In experiments on SnO2 (Pbcn), the band gap is 3.74 eV (film, optical transmission). DFT-HSE06 predicts that Ti substituting for Sn in α-PbO2-type SnO2 (Pbcn) (1 in 8) has a theoretical widest gap near the Fermi level of 3.745 eV and a theoretical gap between filled and empty levels of 3.745 eV.

BEEF-vdW gives Ta substituting for Hf in HfGe2 (P3212) (1 in 9) (remark: doubtful: it includes the strain energy of another functional's geometry) a substitution energy of 0.6 eV.

HISS predicts that a slab cut parallel to the (112̄0) plane of Zn₂Au₄YMg (approximately 9 Å thick, with Cu on the outermost Au sites) has a work function of 3.7 eV.

When undoped SiO2 (phase not stated) is measured, the band gap is 9.0 eV (300 K). DD-RSH-CAM gives Ga substituting for Si in SiO2 (I-42d) (1 in 16) a theoretical widest gap near the Fermi level of 7.729 eV, a theoretical gap between filled and empty levels of 2.303 eV, a net spin moment of the cell of 1 μB and a largest spin moment on one atom of 0.218 μB.

DFT-r2SCAN predicts that the (100) face of monoclinic In₇Au₂Sr₃ (C2/m) (slab thickness = 5.0 Å) has a mean distance to the nearest neighbour of 2.971 Å, a distance between the film's outermost nuclei of 3.406 Å and a shortest distance between two atoms of 2.733 Å.

DFT-HSE06 gives the Zn_{Ge} defect in hexagonal Co₆SiGe₂ (P6̄2m) (sublattice concentration 1/6) (remark: doubtful: it includes the strain energy of another functional's geometry) a substitution energy of -1.2 eV.

In the lab, Fe3Si (Fm-3m) shows an ordered moment of 2.4 μB (for Fe). DFT-PBEsol predicts that hexagonal triiron silicide (Fe₃Si) (P6₃/mmc) has a density of states within about 0.4 eV of the Fermi level of 1.137 states/eV per atom, a spin polarisation near the Fermi level of -14.49 % and a largest spin moment on one atom of 1.520 μB.

HISS+SOC predicts that the (110) face of cubic Li₂NaSb (Fm3̄m) (slab thickness = 21.5 Å) has an ionization potential of 4.0 eV.

WC gives rhombohedral TlCsO₂ (R3̄m) a volume of 18 Å³ per atom.

DFT-HSE06 gives the (100) surface of AgAl3 (P4/nmm) (8.6 Å film) a work function of 4.0 eV.

DFT-PBEsol predicts that the Re_{Pd} defect in pyrite-type palladium diselenide (sublattice concentration 1/8) has a density of states within about 0.4 eV of the Fermi level of 0.554 states/eV per atom.

DFT (LDA) predicts that the (001) face of cubic PtSbAs (P2₁3) (slab thickness = 15.6 Å) (remark: doubtful: it includes the strain energy of another functional's geometry) has a surface energy of 1.1 J/m².

MACE-MPA-0 (machine-learned potential) gives the (110) face of orthorhombic AgCaGe₂ (Pnma) (slab thickness = 9.2 Å) a surface energy of 0.7 J/m².

DFT-r2SCAN gives the (100) face of orthorhombic AlCoLa (Pbcm) (slab thickness = 5.6 Å) a surface energy of 0.6 J/m².

r²SCAN+rVV10 predicts that a 2D slab of monoclinic RhInBr₆ (C2) (2 ML) (remark: doubtful) has a hole mass (harmonic mean over directions) of 3.000 m_e.

DFT-r2SCAN gives the Zr_{Nb} defect (site 3 of 4) in monoclinic Pd₃IrNb₄Si₄ (Pm) (sublattice concentration 1/8) a density of states within about 0.4 eV of the Fermi level of 0.494 states/eV per atom.

r²SCAN+D3(BJ) gives monoclinic Al₅InSe₅S (Cm) a hole mass (harmonic mean over directions) of 0.493 m_e.

PET-OMAD-S (machine-learned potential) predicts that Sn substituting for Al in Mg2RhAl4Ge2 (C2/m) (1 in 16) has a substitution energy of 0.9 eV.

DFT (LDA) predicts that the (010) face of monoclinic Ga₄Mg₂Ca₃ (C2/m) (slab thickness = 9.0 Å) has a density of states within about 0.2 eV of the Fermi level of 0.571 states/eV per atom.

DFT-r2SCAN predicts that the C_{Se} defect in NaCl-type scandium monoselenide (sublattice concentration 1/16) has a substitution energy of 1.1 eV.

DFT (LDA) gives YScTe4 (C2/c) (remark: doubtful: it includes the strain energy of another functional's geometry) an energy of mixing from ScTe2 and YTe2 in the Immm structure of 27.32 meV/atom.

TM gives tetragonal Ga₂ZrHf (I4₁md) (remark: doubtful: it includes the strain energy of another functional's geometry) a formation energy of -0.7 eV per atom.

DFT-PBEsol predicts that Hf5TiN5 (C2/m) has a density of states within about 0.4 eV of the Fermi level of 0.388 states/eV per atom.

DFT-PBEsol predicts that Ce substituting for Y in rock-salt YN (Fm-3m) (1 in 16) has a substitution energy of 0.4 eV.